{"formula": "Hf6NbC4N3", "sg": "R3m", "case": "+2% biaxial strain in the (11-20) plane, other dimensions held", "xc": "r2SCAN meta-GGA", "average distance from each atom to its closest neighbor [Å]": 2.284, "shortest Hf–neighbor distance in the first coordination shell [Å]": 2.222, "distance from Hf to its farthest first-shell neighbor [Å]": 2.410}
{"formula": "Sr2HfTiO6", "sg": "Fm-3m, #225", "xc": "DFT (PBE)", "remark": "doubtful", "directionally averaged hole effective mass (harmonic mean) [m0]": 1.216}
{"formula": "ordered Mg0.75Zn0.25O", "sg": "Imm2, #44", "case": "+2% uniaxial deformation along [100]", "xc": "DFT (PBE)", "lattice constant a [Å]": 3.585, "b [Å]": 8.556, "unit-cell edge length c [Å]": 6.001, "ρ [g/cc]": 3.650, "average distance from each atom to its closest neighbor [Å]": 2.031, "shortest Mg–neighbor distance in the first coordination shell [Å]": 2.025}
{"formula": "Cd2InAl3O8", "sg": "Cm", "xc": "r2SCAN meta-GGA", "conduction-band effective mass [m0]": 0.31}
{"formula": "Y2InGaS6", "sg": "P-6m2, #187", "case": "at p = 16 GPa", "xc": "HSE06@PBE", "calculated smallest direct gap [eV]": 1.872}
{"formula": "Nb3CO2", "sg": "P-3m1, #164", "xc": "DFT (PBEsol)", "DOS near EF (about ±0.4 eV) [states/eV per atom]": 0.448}
{"formula": "Co4HfZrSi4", "sg": "C2/m, #12", "xc": "PET-OMat-S (machine-learned potential)", "lowest optical-branch frequency at the BZ center (negative for an imaginary mode) [1/cm]": 97.37}
{"formula": "VNb5N6", "sg": "P-6m2, #187", "xc": "DFT (PBE)", "calculated VBM–CBM gap [eV]": 0.0}
{"formula": "Ru5CuAl6", "sg": "Cmmm", "xc": "DFT (PBEsol)", "distance from Al to its farthest first-shell neighbor [Å]": 3.116}
{"formula": "IrCoSi4", "sg": "P4/mmm, #123", "xc": "SevenNet-l3i5 (machine-learned potential)", "remark": "doubtful: it relaxed to a cell whose proportions differ from the given one's by over 8%", "ΔEf [eV atom⁻¹]": -0.5}
{"formula": "Ti3Ru2Al3", "sg": "Pmm2, #25", "case": "-1.6% uniaxial deformation along [100]", "xc": "PET-OMat-S (machine-learned potential)", "atomic volume [Å³/atom]": 15}
{"formula": "Mg5ZnS6", "sg": "Cmmm", "xc": "DFT (PBEsol)", "lowest optical-branch frequency at the BZ center (negative for an imaginary mode) [1/cm]": 36.96, "mean clamped-ion dielectric constant": 6.226, "long-wavelength index of refraction (isotropic average)": 2.495}
{"formula": "Ti4ZnSnN2", "sg": "P-6m2, #187", "xc": "DFT (PBE)", "DOS near EF (about ±0.2 eV) [states/eV per atom]": 0.551}
{"formula": "Nd2MnRu4C4", "sg": "Pbam, #55", "xc": "DFT (PBE)", "atomic volume [Å³/atom]": 13}
{"formula": "cristobalite-type GeO2", "sg": "P41212, #92", "xc": "DFT-LDA", "calculated VBM–CBM gap [eV]": 3.4, "experiment": "GeO2 (rutile, P42/mnm): band gap = 4.6 eV (single crystal, spectroscopic ellipsometry)"}
{"formula": "CaCdF4", "sg": "R-3m", "case": "+2.25% biaxial strain in the (10-10) plane", "xc": "DFT-LDA", "strain energy [meV/atom]": 6.137, "mean biaxial stress (tension positive) [GPa]": 3.479}
{"formula": "GeSb2Te4", "case": "two-dimensional (2D) nanosheet, uniaxial strain εyy = -0.5%, y in-plane and ⊥ shortest lattice vector", "xc": "r2SCAN meta-GGA", "calculated smallest direct gap [eV]": 0.613}
{"formula": "ordered Ga0.5Al0.5Sb", "sg": "R3m, #160", "xc": "DFT (PBEsol)", "ρ [g/cc]": 4.878, "average distance from each atom to its closest neighbor [Å]": 2.654}
{"formula": "Cd6S3Se2Te", "sg": "P3m1, #156", "xc": "SevenNet-l3i5 (machine-learned potential)", "G_VRH [GPa]": 13.86, "isotropic Young's modulus in the Voigt–Reuss–Hill (VRH) scheme [GPa]": 37.81, "elastic constant C11 [GPa]": 64.71, "elastic constant C12 [GPa]": 39.23, "elastic constant C13 [GPa]": 33.22, "elastic constant C33 [GPa]": 75.59}
{"formula": "ScGa3O6", "sg": "R3, #146", "xc": "MACE-MPA-0 (machine-learned potential)", "ΔEf [eV atom⁻¹]": -2.3}
{"formula": "GaInAsBi", "sg": "P3m1, #156", "xc": "MACE-MPA-0 (machine-learned potential)", "ΔEf [eV atom⁻¹]": -0.1}
{"formula": "IrMoO5", "sg": "Amm2, #38", "case": "-0.8% biaxial strain parallel to (001)", "xc": "r2SCAN meta-GGA", "distance from Ir to its farthest first-shell neighbor [Å]": 2.056, "strain component in the direction normal to (001) [%]": 0.346}
{"formula": "TiO2-II", "case": "under uniaxial strain of +1% in the [001] direction, other dimensions fixed", "xc": "vdW-DF-C09", "lowest optical-branch frequency at the BZ center (negative for an imaginary mode) [1/cm]": 148.0}
{"formula": "In5GaSbPAs4", "sg": "Pm, #6", "xc": "DFT (PBE)", "atomic volume [Å³/atom]": 29}
{"formula": "ordered HfSi0.5Ge0.5", "sg": "C2/m, #12", "xc": "DFT (PBEsol)", "DOS near EF (about ±0.2 eV) [states/eV per atom]": 0.425, "average electron speed at the Fermi level [10⁵ m/s]": 4.872}
{"formula": "TaWSSe3", "sg": "P3m1, #156", "case": "-1.5% uniaxial deformation along [11-20]", "xc": "PBE+D3(BJ)", "avg. transverse strain εT [%]": 0.265}
{"formula": "ordered Rb0.6Na0.4Br", "sg": "I4/mmm, #139", "case": "+3% biaxial strain parallel to (001)", "xc": "DFT (PBE)", "remark": "doubtful", "directionally averaged hole effective mass (harmonic mean) [m0]": 1.895}
{"formula": "IrAu", "sg": "Pm-3m, #221", "xc": "r2SCAN meta-GGA", "DOS near EF (about ±0.2 eV) [states/eV per atom]": 0.874, "spin polarisation in the vicinity of the Fermi level [%]": -7.89, "maximum site-projected spin moment [Bohr magnetons]": 0.928}
{"formula": "Pd3Ni3GeSi2", "sg": "P-6", "case": "+1.5% biaxial strain in the (0001) plane", "xc": "DFT (PBE)", "atomic volume [Å³/atom]": 13}
{"formula": "In2AuSb3", "sg": "P-3m1, #164", "xc": "revPBE+D3(BJ)", "ΔEf [eV atom⁻¹]": 0.0}
{"formula": "ordered Sn0.25Si0.75", "sg": "P3m1, #156", "case": "at the lattice parameters of GeSi3", "xc": "DFT-LDA", "remark": "without LO-TO splitting", "ω_max(Γ) [1/cm]": 528}
{"formula": "maricite NaMnPO4", "case": "-1.5% equibiaxial strain in (100), other strain components zero", "xc": "r2SCAN meta-GGA", "remark": "not the ground state; doubtful", "directionally averaged hole effective mass (harmonic mean) [m0]": 5.663}